LDA run on Cu2CdSnS2Te2 (Fmm2) (remark: doubtful: it includes the strain energy of another functional's geometry) finished: energy of formation = -0.28 eV per atom
PBEsol run on TiSe (P63/mmc), -0.5% uniaxial strain along [0001] finished: mean transverse strain = 0.182 %
r2SCAN+D4 run on Ga3Al2N2Sb3 (R3m) (remark: doubtful: it includes the strain energy of another functional's geometry) finished: energy of formation = 0.09 eV per atom
r2SCAN run on In2Ge2Te7 (Fd-3m) (remark: without LO-TO splitting) finished: top optical phonon = 148 cm⁻¹
PBEsol run on chalcopyrite ZnSiP2 (I-42d) (remark: without LO-TO splitting) finished: top optical phonon = 483 cm⁻¹ [measured: highest zone-centre phonon 494 cm⁻¹ (optical phonon spectroscopy)]
rigid-ion Morse (force field) run on titanite-type CaGe2O5 (C2/c) (remark: without LO-TO splitting) finished: top optical phonon = 941 cm⁻¹
HSE06 run on silver copper fluoride (AgCuF6) (R-3), +2.4% biaxial strain in the (11-20) plane, other dimensions held finished: net moment = 0.00 μB per atom
HSE06 run on In3P2Sb (Cm) finished: energy of formation = -0.25 eV per atom
HSE06 run on CaFI (P4/nmm) finished: calculated band gap = 5.47 eV
PET-OMat-S (machine-learned potential) run on SrRhIrGe2 (I-4m2) finished: lowest optical phonon at the zone centre (negative if imaginary) = 112.0 cm⁻¹
r2SCAN+rVV10 run on Li2PdIn (F-43m) finished: density of states within about 0.2 eV of the Fermi level = 0.349 states/eV per atom, mean Fermi velocity = 9.433 10⁵ m/s
r2SCAN-L run on barium tin oxide (Ba2SnO4) (Pbam), on the lattice of Ba2PtO4 finished: calculated band gap = 2.39 eV